Calculations on SnBr4 (space group C2/c) (pressure: 8 GPa) with r²SCAN+D3(BJ) yield an atomic volume of 26 Å3/atom. Experiment gives SnBr4 (P21/c) at ambient pressure a volume of 38.96 Å³/atom (diffraction). Calculations on RbHg2InTe4 (space group I222) with r²SCAN yield an incompressibility of 14 GPa. Calculations on tetragonal CrB with TASK yield a density of states N(E) averaged over approximately EF ± 0.2 eV of 0.464 states/eV per atom. Calculations on Mg3Zn5S6Se2 (space group P3m1) (on the lattice of Cd3Zn5S6Se2) with GGA-PBEsol yield an average electron effective mass of 0.18 m0. With WC, we obtain for Mn3Fe2Co2 (space group Fmmm) a computed bandgap energy of 0.0 eV. With vdW-DF2, we obtain for Ba3CaSn2O9 (space group P-3m1) (ε_biax = -2% in the (10-10) plane) a density of states N(E) averaged over approximately EF ± 0.4 eV of 0.896 states/eV per atom, a strain-induced change in total energy of 7.370 meV/atom and a mean in-plane stress σ∥ (positive = tensile) of -3.495 GPa. Calculations on Os3Al (space group Fm-3m) with PBEsol+SOC yield a density of states N(E) averaged over approximately EF ± 0.2 eV of 0.972 states/eV per atom. Calculations on Ga7AlTeSe7 (space group P3m1) with rev-vdW-DF2 yield an average electron effective mass of 0.10 m0. Calculations on Ag3InP2O8 (space group C2/m) (+3% biaxial (001) strain at constant perpendicular cell length) with GGA-PBEsol (remark: doubtful) yield a reciprocal of the direction-averaged inverse hole effective mass of 4.800 m0. With r²SCAN, we obtain for RuSb (space group Pnma) (ε_biax = +1.6% in the (010) plane) a density of states N(E) averaged over approximately EF ± 0.2 eV of 0.842 states/eV per atom, a strain-induced change in total energy of 3.287 meV/atom and a mean in-plane stress σ∥ (positive = tensile) of 1.654 GPa. With HSE, we obtain for AgCuZnGeTe4 (space group I-4) (+2% biaxial (001) strain at constant perpendicular cell length) (remark: doubtful) a computed minimum direct band gap of 0.274 eV. Calculations on BaCaAsH (space group P63mc) with GGA-PBEsol yield an atomic volume of 27 Å3/atom.